DFT results

HfSiC2 [R3m, #160], (11-20) surface plane, slab thickness = 11.5 Å
functional: DFT (PBE)
remark: doubtful: it includes the strain energy of another functional's geometry
surface energy σ: 1.19 J/m2

Heusler-type trimanganese silicide
functional: DFT (r2SCAN)
remark: doubtful
mean atomic volume: 10.8 Å3/atom
lab value: volume = 11.71 Å³/atom (diffraction)

GeSiO4 [C2221], (110) surface, 5.0 Å film
functional: DFT (LDA)
theoretical band gap E_g: 4.30 eV

ordered Ga0.5Al0.5P0.5Sb0.5 [R3m, #160], magnesium substituting for aluminum, 1 of 7 replaced
functional: PET-OMAD-S (machine-learned potential)
energy of substitution: -0.18 eV

HfTiSe4, sheet
functional: PBE+SOC
remark: doubtful
mean density of states in a window of roughly ±0.4 eV centred on E_F: 0.199 states/eV per atom

metacinnabar (mercury sulfide), (110) surface plane, slab thickness = 16.6 Å
functional: hybrid DFT (HSE06)
CBM depth below vacuum: 4.99 eV

ditantalum silicide (Ta2Si) [I4/mcm, #140], neutral silicon-on-tantalum antisite defect, supercell of 24 atoms, under silicon-rich conditions
functional: PET-OMAD-S (machine-learned potential)
energy of formation: 0.93 eV

HfSSe [C2/m], sheet, 1 layer
functional: DFT (LDA)
CBM depth below vacuum: 5.38 eV

β-indium monoselenide, 2D sheet, 2-layer-thick film
functional: r2SCAN+D3(BJ)-ATM
remark: doubtful
hole effective mass m_h* harmonically averaged over directions: 3.444 m₀

BiSb3Te6 [Cm, #8], 2D sheet, number of layers: 1
functional: PET-MAD-S 1.6+D3(BJ) (machine-learned potential)
cleavage energy E_cl: 0.35 J/m2

silver gallium oxide (AgGaO2) [P3m1, #156]
functional: DFT (PBE)
cell parameter a: 3.199 Å
c: 6.299 Å
density ρ: 6.235 g/cm^3
mean distance to the closest neighbouring atom: 1.960 Å
minimum atomic pair distance r_min: 1.772 Å

2H-aluminum nitride, (11-20) surface plane, slab thickness = 4.7 Å
functional: SCAN
ionization potential: 5.59 eV
lab value: AlN (P63mc): ionisation energy = 9.5 eV (air-exposed epitaxial film, unchanged after sputter and anneal, synchrotron ARUPS)